Calculated properties

Formula & Symmetry & Case & Theory & Remark & Calculated direct band gap [eV] & experiment \\
\hline
LuNbN2Br2 & - & sheet, on the lattice of ScNbN2Br2 & DFT (PBE) & - & 0.932 & - \\
monoclinic BaGa$_{2}$As$_{2}$ & P2$_{1}$/c, monoclinic & - & HSE06@PBE & - & 1.877 & - \\
tetragonal LiScCoH$_{5}$ & P4/nmm, tetragonal & +3% biaxial strain in (001), no Poisson relaxation & hybrid DFT (HSE06) & doubtful: the step to a band edge, which was taken from another method's bands, may not hold here & 1.240 & - \\
trigonal InGa$_{3}$TeSe$_{3}$ & P3m1, trigonal & - & GW (G0W0 from PBE) & - & 1.049 & - \\
trigonal In$_{3}$Al$_{3}$PAs$_{5}$ & P3m1, trigonal & - & DFT (LDA) & - & 0.297 & - \\
rhombohedral InAlO$_{3}$ & R3c, rhombohedral & under biaxial strain of +1% in the (0001) plane & DFT (PBEsol) & - & 2.116 & - \\
greenockite (cadmium(II) sulfide) & - & - & PBE0 & - & 2.817 & band gap 2.5 eV (wurtzite, bulk) \\
trigonal In$_{2}$AlP$_{2}$As & P3m1, trigonal & - & DFT (PBEsol) & - & 0.601 & - \\
rhombohedral Cd$_{2}$I$_{3}$Cl & R$\bar{3}$m, rhombohedral & under biaxial strain of -0.8% in the (0001) plane & HSE06@PBE & - & 2.682 & - \\
InGaSe$_{2}$ & - & 2D form & DFT (r2SCAN) & - & 2.012 & - \\
wurtzite aluminum nitride & P6$_{3}$mc, hexagonal & under biaxial strain of +0.8% in the (11$\bar{2}$0) plane & GW (G0W0 from PBE) & - & 5.699 & unstrained AlN (wurtzite, P63mc): band gap 6.1 eV (single crystal, 1.7 K, optical reflectance plus estimated exciton binding energy) \\
rhombohedral yttrium oxyfluoride & R$\bar{3}$m, rhombohedral & R$\bar{3}$m starting geometry & HSE06@PBE & - & 6.786 & band gap 7.2 eV (powder) \\